Computed values

chalcopyrite CuInS2 (I-42d) | DFT (PBEsol) | cell volume per atom: 20.8 Å3/atom; vs observed: volume = 21.04 Å³/atom (diffraction)